How well do first-principles methods describe SrYb2O4 (Pnma)?

Density
- calculated, r2SCAN: 8.42 g/cm³
- expt.: 8.42 g/cm³ (CaFe2O4 type, X-ray density, X-ray diffraction)

Volume
- calculated, r2SCAN: 14.03 Å³/atom
- expt.: 13.99 Å³/atom (diffraction)